CdCl₂, free-standing 2D crystal, +0.8% biaxial strain in its plane by DFT (PBEsol) (remark: without LO-TO splitting) => top zone-centre optical mode 231 1/cm
ScInGa₂O₆ (R3), +0.75% biaxial strain in the (0001) plane by DFT (r2SCAN) (remark: doubtful) => directionally averaged hole effective mass (harmonic mean) 2.093 mₑ
Si₂GeO₆ (C222), +3% biaxial strain in the (100) plane by PBE0@PBE => calculated VBM–CBM gap 6.8 eV
ScZn₂Ge (P4/mmm) by DFT (PBEsol) => DOS within ~0.2 eV of EF 0.276 states/eV per atom, ⟨vF⟩ 8.571 10⁵ m/s
CoCl₂, free-standing 2D crystal by RPBE (remark: without LO-TO splitting) => top zone-centre optical mode 235 1/cm
Cs2Pb2Cl3I3 (P-4m2) by DFT (PBEsol) => conduction-band effective mass 0.35 mₑ
VReS2Te2 (Pm), on the lattice of MoReS2Te2 by DFT (PBEsol) => DOS within ~0.4 eV of EF 0.553 states/eV per atom
ScInN2 (R-3m), -1.5% uniaxial strain along [0001] by DFT (r2SCAN) => wavenumber of the lowest-lying optical phonon at the Brillouin zone centre (negative if imaginary) 144.0 1/cm, direction-averaged optical dielectric constant 8.100, polarization-averaged long-wavelength refractive index 2.846, signed birefringence (nε − nω) -0.110
MoVS4 (P-6m2), at 2 GPa by rev-vdW-DF2 => net magnetization 0.1 μ_B/atom
CaCO₃ (Pnma), +2% biaxial strain in the (010) plane, other dimensions held by DFT (PBE) => conduction-band effective mass 1.43 mₑ
SiC (R-3m), +1.6% uniaxial strain along [11-20] by MEAM (force field) => volume per atom 10 Å3/atom [measured: unstrained SiC (R3m): volume 10.36 Å³/atom (diffraction)]
TiNbO₄ (Cmmm), +2% uniaxial strain along [001] by DFT (PBEsol) => DOS within ~0.2 eV of EF 0.635 states/eV per atom
rock-salt CsH (Fm-3m) by rev-vdW-DF2 => volume per atom 32 Å3/atom [measured: volume 32.40 Å³/atom (diffraction)]
Sb₂SSeI₂, free-standing 2D crystal by PBE+D3(BJ) => calculated VBM–CBM gap 1.7 eV
BaSrZr₂O₆ (Amm2), -1% biaxial strain in the (001) plane by DFT-LDA => calculated VBM–CBM gap 3.3 eV
Cu₂CN₂ (I4/mmm) by DFT (PBEsol) => a-axis lattice constant 3.569 Å, c 9.339 Å, density 4.666 g/cm3, avg. NN distance rNN 1.582 Å, shortest N–neighbor distance in the first coordination shell 1.242 Å, longest N bond length in the first coordination shell 1.242 Å